Computed values

Task: estimate the r²SCAN result for GdNi3B2 in P6/mmm.
Answer: magnetic moment 1.30 μ_B/atom

Task: estimate the r2SCAN+rVV10 result for NaAcS2 in I4_1/amd.
Answer: atomic volume 27.2 Å³ per atom

Task: estimate the r²SCAN result for ordered BaZr0.6Ti0.4O3 in R-3m.
Answer: atomic volume 14.0 Å³ per atom

Task: estimate the HSE06+D3 result for MoSe2 in P-6m2.
Answer: ΔH_f -0.71 eV per atom
Measurements on MoSe2 (P63/mmc) find a formation enthalpy of -234.2 kJ/mol (powder, 298.15 K, fluorine-combustion calorimetry).

Q: What does r²SCAN give for RbAs in P2_12_12_1?
A: The ΔH_f is -0.57 eV per atom.

Task: estimate the PBEsol result for TlWO3 in Pm-3m.
Answer: mass density 11.56 g/cm3 and N(E_F) 0.21 per eV per atom

Task: estimate the r2SCAN+rVV10 result for LuCl3 in C2/m (remark: without LO-TO splitting).
Answer: top zone-centre optical mode 273 cm-1

Q: What does r2SCAN+rVV10 give for InSe in C2/m?
A: The m*_DOS,e is 0.19 m₀, the effective electron mass m_n* in the direction of lowest mass is 0.16 m₀, the largest principal value of the conduction-band effective mass tensor is 0.28 m₀, the splitting between the lowest and next conduction bands at the conduction band minimum is 0.69 eV, the hole DOS mass is 1.51 m₀ and the hole effective mass in the lightest direction is 0.38 m₀.
Measurements on InSe (gamma-rhombohedral, R3m) find a hole mass of 0.17 m_e (along c, quoted measured value from earlier work). Measurements on InSe (phase not stated) find an electron mass of 0.143 m_e.